Computed values

- elpasolite Cs2KAlF6 (Fm-3m): MS2 calculated band gap 7.7 eV
- Hg4SeTe3 (I-42m): Stillinger-Weber (force field) shear modulus (Hill average) 15.29 GPa, Young's modulus (Hill average) 41.15 GPa, elastic constant C11 59.70 GPa, elastic constant C12 36.79 GPa, elastic constant C13 36.83 GPa, elastic constant C33 59.52 GPa
- SnGeP2 (I-42d): PET-OMAD-S (machine-learned potential) volume 22 Å³/atom
- CuAl2 (Cmcm), on the lattice of RhAl2: HSE06 density of states within about 0.2 eV of the Fermi level 0.305 states/eV per atom
- PbTe (P63/mmc), +1.6% uniaxial strain along [11-20]: MS2 energy relative to the unstrained cell 0.894 meV/atom, uniaxial stress, positive in tension 0.524 GPa
- InAl4N5 (Imm2): HSE06 calculated smallest direct gap 3.443 eV; vs expt.: Al0.8In0.2N (alloy, P63mc): band gap = 4.24 eV (film, along c, 300 K, spectroscopic ellipsometry)
- Mg2PbSnTe4 (Pmm2): MACE-MPA-0 (machine-learned potential) lowest optical phonon at the zone centre (negative if imaginary) -57.48 cm⁻¹
- CaLu2S3 (P-3m1): HSE06 calculated band gap 0.0 eV